We ran DFT-PBEsol on tetragonal Al4BaGe2Si in P4/mmm and found that its volume is 21.4 Å³ per atom.
We ran DFT-PBEsol on trigonal NiIr2 in P-3m1 and found that its volume is 13.0 Å³ per atom.
When cubic lithium magnesium nitride in F-43m is calculated with MS1, the volume is 10.1 Å³ per atom.
We ran PET-OMat-S (machine-learned potential) on orthorhombic CuPdSc in Cmcm and found that its volume is 16.6 Å³ per atom.
We ran DFT-PBEsol on TiMoSi2C4 in P3m1 (at 16 GPa) and found that its volume is 10.8 Å³ per atom.
We ran DFT-PBEsol on rhombohedral Cd3MgSSe3 in R3m and found that its volume is 26.7 Å³ per atom.
We ran PET-OMat-S (machine-learned potential) on cubic gallium antimonide (-2% biaxial strain in the (001) plane) and found that its volume is 29.3 Å³ per atom.
When tetragonal Zn2OS in I-42d is calculated with vdW-DF2, the volume is 17.1 Å³ per atom.
When rhombohedral AlBiO3 is calculated with optB88-vdW, the volume is 11.5 Å³ per atom.
When monoclinic Mg3Te2S in Cc (+1.5% biaxial strain in the (001) plane) is calculated with DFT-r2SCAN, the volume is 30.1 Å³ per atom.
When trigonal ZnBaOSe in P3m1 is calculated with DFT-r2SCAN, the volume is 22.9 Å³ per atom.
When monoclinic GaAl2Au3Se6 in C2/m is calculated with DFT-PBEsol, the volume is 22.8 Å³ per atom.
We ran DFT-PBEsol on rhombohedral Cd4MgSe2Te3 in R3m (at 6 GPa) and found that its volume is 28.3 Å³ per atom.
We ran rVV10 on monoclinic Th3Te3H3IBr2 in Cm and found that its volume is 27.6 Å³ per atom.
When CuPt-ordered InGaP2 in R3m (+2% biaxial strain in the (10-10) plane) is calculated with DFT-r2SCAN, the volume is 23.6 Å³ per atom.
When Mg3Pd4In2 in P-3m1 is calculated with DFT-PBEsol, the volume is 16.7 Å³ per atom.
We ran DFT-PBEsol on orthorhombic calcium peroxide in Cmcm and found that its volume is 13.9 Å³ per atom.
We ran DFT-PBEsol on orthorhombic Li4RbCsAsP in Pmm2 and found that its volume is 24.7 Å³ per atom.
In experiments on unstrained Na (Im-3m), the volume is 37.71 Å³/atom (5 K, diffraction). When cubic sodium in Im-3m (-1.5% biaxial strain in the (111) plane) is calculated with DFT-r2SCAN (remark: doubtful: the k-mesh, or the interpolation on it, may be too coarse), the volume is 37.0 Å³ per atom.
We ran PET-OMAD-S+D3(BJ) (machine-learned potential) on monoclinic NaKTeBr4Cl2 in C2 (remark: doubtful: it relaxed to a cell whose proportions differ from the given one's by over 8%) and found that its volume is 31.4 Å³ per atom.
When YLuZnIn in I4/mmm is calculated with r²SCAN+rVV10+SOC, the volume is 23.2 Å³ per atom.
We ran DFT-HSE06 on tetragonal Sn2La4Ca2CN in I4/mmm and found that its volume is 26.5 Å³ per atom.
We ran DFT-PBEsol on monoclinic In5N2PSbAs in Cm and found that its volume is 22.6 Å³ per atom.
We ran DFT-PBEsol on tetragonal TiYPO in P4/nmm and found that its volume is 16.2 Å³ per atom.
When tetragonal Au2RhSc in P4/mmm is calculated with MS2, the volume is 16.3 Å³ per atom.
When Pt4Pd4ZnAg in C2/m is calculated with GAM, the volume is 16.0 Å³ per atom.
When tetragonal V3S2 in I4/mmm is calculated with DFT (LDA), the volume is 13.7 Å³ per atom.
When hexagonal LuSeF in P63/mmc is calculated with DFT-r2SCAN, the volume is 17.5 Å³ per atom.
We ran optB86b-vdW on tetragonal Al4Ga2PdLa in P4/mmm and found that its volume is 18.9 Å³ per atom.
We ran HSE12 on tetragonal Cu2AuLa3 in P4/mmm and found that its volume is 25.9 Å³ per atom.
When GaAl4BP6 in Cm is calculated with PET-MAD-S 1.6 (machine-learned potential), the volume is 19.0 Å³ per atom.
We ran DFT-PBEsol on tetragonal InBa5 in P4/mmm (+1.2% biaxial strain in the (100) plane) and found that its volume is 52.1 Å³ per atom.